In the lab, Cr3AlB4 (Pmmm) shows a volume of 8.83 Å³/atom (diffraction). LDA gives Cr3AlB4 (Pmmm) a volume of 8.3 Å^3/atom.
In experiments on K1 Pt2 S3 (R-3m), the volume is 22.63 Å³/atom (diffraction). PBEsol predicts that K1 Pt2 S3 (R-3m) has a volume of 22.8 Å^3/atom.
Experimentally, unstrained Si2N2O (Cmc21) has a volume of 11.76 Å³/atom (diffraction). PBEsol gives Si2N2O (Cmc21) (-3% biaxial strain in the (001) plane) a volume of 11.3 Å^3/atom.
When ScB2 (P6/mmm) at ambient pressure is measured, the volume is 10.08 Å³/atom (diffraction). PBE predicts that AlB2-type ScB<sub>2</sub> (at 6 GPa) has a volume of 9.8 Å^3/atom.
PBE predicts that Ge2 Ir3 Ni1 Si2 (Pm) has a volume of 14.8 Å^3/atom.
PET-OMAD-S (machine-learned potential) gives C1 Si3 (P3m1) a volume of 14.5 Å^3/atom.
PBE+D3(BJ) gives Mo1 S1 Se4 Te3 W3 (Pm) a volume of 21.1 Å^3/atom.
rev-vdW-DF2 predicts that Re1 Te4 W1 (P-6m2) (at 4 GPa) has a volume of 23.6 Å^3/atom.
PBEsol predicts that ScInN2 (P4/mmm) (-1% uniaxial strain along [100]) has a volume of 11.9 Å^3/atom.
As measured, unstrained As1 Ga1 (F-43m) has a volume of 22.59 Å³/atom (diffraction). bond-order (force field) predicts that As1 Ga1 (-3% uniaxial strain along [111]) has a volume of 22.4 Å^3/atom.
PBEsol predicts that C1 N8 Si5 (I-4) has a volume of 8.9 Å^3/atom.
MACE-MPA-0 (machine-learned potential) gives Ba2 O6 Os1 Ta1 (P4/mmm) a volume of 13.9 Å^3/atom.